DFT results

PET-OMat-S (machine-learned potential) run on AlGaPSb [Pmc21] finished: cell volume per atom = 25.2 Å³ per atom
GGA-PBEsol run on RhV3Sc2 [R-3m] finished: B0 = 145 GPa
GGA-PBEsol run on zinc sulphide (ZnS) [P63mc], [1-100] axis strained uniaxially by +0.75% finished: cell volume per atom = 19.3 Å³ per atom; vs experiment: unstrained ZnS (16-layer polytype, P63mc): volume 19.78 Å³/atom (diffraction)
r²SCAN run on Mg2Cd3S3Se2 [Imm2], +1% uniaxial strain along [001], other dimensions held finished: electron effective mass = 0.19 m0
GW (G₀W₀@r2SCAN) run on BiLaCa2O6 [C2/m] finished: computed VBM–CBM gap = 3.28 eV
GGA-PBEsol run on lead orthosilicate (Pb2SiO4) [Pnma] finished: computed VBM–CBM gap = 3.04 eV
PET-OMat-S (machine-learned potential) run on V2ZrS [Cmcm] finished: cell volume per atom = 14.8 Å³ per atom
DFT-LDA run on Al2Ni2TaGe [I4/mmm] finished: electronic DOS in a window of about ±0.4 eV centered on the Fermi energy = 0.329 states/eV per atom
TPSS run on SnMg2SiN4 [I-42m], P = 4.5 GPa finished: electron effective mass = 0.23 m0
PET-OMat-S (machine-learned potential) run on RuV2 [I4/mmm] finished: G_Hill = 104.7 GPa, Hill-averaged Young's modulus = 271.3 GPa, elastic stiffness c11 = 378.0 GPa, elastic stiffness c12 = 154.7 GPa, elastic stiffness c13 = 138.8 GPa, elastic stiffness c33 = 376.0 GPa
HSE run on SrSc2S4 [I422] finished: computed Eg^dir = 2.810 eV
GGA-PBEsol run on YSc3InN5 [Imm2] finished: electron effective mass = 0.29 m0
HSE run on Zn2CdMgS4 [R3m] (remark: doubtful: it includes the strain energy of another functional's geometry) finished: E_form = -1.02 eV atom⁻¹
GGA-PBEsol run on Cu3Pd8 [C2/m] finished: electronic DOS in a window of about ±0.4 eV centered on the Fermi energy = 1.231 states/eV per atom
DSH run on SrBaGe4O6 [Amm2] finished: computed Eg^dir = 2.752 eV
r2SCAN+D3(BJ) run on C8H6ClN [P-1] finished: cell volume per atom = 11.1 Å³ per atom
PET-OMat-S+D3(BJ) (machine-learned potential) run on SnCl2F [I4/mmm], P = 6 GPa finished: cell volume per atom = 26.2 Å³ per atom
HSE run on CuCsBr2 [P4/nmm] finished: computed VBM–CBM gap = 2.76 eV
GGA-PBEsol run on CoNiIn12 [I4/mmm], -1.5% biaxial strain in the (110) plane finished: cell volume per atom = 22.3 Å³ per atom
PBEsol+DMFT run on vanadium disulfide (VS2) [R3m], P = 0.5 GPa finished: largest long-lived d-shell local moment in the paramagnetic state = 0.459 Bohr magnetons, largest equal-time local magnetic moment of any d shell = 1.804 Bohr magnetons, ratio of the quasiparticle effective mass to the band mass = 1.467
EAM (force field) run on Au3Pt2 [R-3m], P = 2 GPa finished: cell volume per atom = 17.2 Å³ per atom
GGA-PBEsol run on zinc orthovanadate (Zn3V2O8) [R-3m], -2% biaxial strain parallel to (0001) finished: computed Eg^dir = 2.683 eV; vs experiment: unstrained Zn3V2O8 (Cmce): band gap 2.96 eV (powder, UV-vis absorption edge with integrating sphere)
MVS run on Ge3S2Te4 [P3m1] finished: electronic DOS in a window of about ±0.2 eV centered on the Fermi energy = 0.475 states/eV per atom
HSE run on BeLi2SiTe4 [P1], +1.5% biaxial strain parallel to (001) (remark: doubtful) finished: orientationally averaged effective hole mass (harmonic average) = 0.609 m0
HSE run on nickel(II) oxide (NiO) [R-3m] finished: orientationally averaged effective hole mass (harmonic average) = 0.893 m0, maximum atom-resolved spin moment = 1.667 Bohr magnetons; vs experiment: ordered moment 1.8 μB (NaCl type, rhombohedrally distorted, for Ni); NiO (rocksalt, Fm-3m): hole mass 6 m_e
r2SCAN+rVV10 run on bismuth ferrite (BiFeO3) [P4mm], [100] axis strained uniaxially by +1.5% finished: magnetic moment = 0.00 Bohr magnetons per atom; vs experiment: BiFeO3 (perovskite): saturation moment per atom 0.01 μB (in a saturating field, 5 K, weak ferromagnetism of canted antiferromagnet, epitaxial film, SQUID magnetometry)
r2SCAN+D3(BJ) run on silicon disulfide (SiS2) [Pa-3] finished: E_form = -0.30 eV atom⁻¹; vs experiment: SiS2 (Ibam): formation enthalpy -250 kJ/mol (298 K, thermochemical tables)
GGA-PBEsol run on Al6W2Mo [C222] finished: computed VBM–CBM gap = 0.00 eV
SevenNet-0 (machine-learned potential) run on Pb2Y5O12 [C2/m] finished: G_Hill = 47.37 GPa, Hill-averaged Young's modulus = 125.8 GPa, νH = 0.328, longitudinal sound velocity vl (polycrystalline) = 5.439 km/s, polycrystalline shear wave velocity = 2.753 km/s, Debye temperature derived from elastic moduli = 375.1 K
HSE run on cesium dichlorobromide (CsBrCl2) [P63/mmc] (remark: doubtful) finished: orientationally averaged effective hole mass (harmonic average) = 2.475 m0
r2SCAN-L run on AgAl [P213] finished: cell volume per atom = 16.8 Å³ per atom; vs experiment: AgAl (R-3m): volume 17.18 Å³/atom (diffraction)
r2SCAN+D3(BJ) run on TlK2PO4 [Imm2], +0.75% biaxial strain parallel to (001) (remark: doubtful) finished: orientationally averaged effective hole mass (harmonic average) = 1.491 m0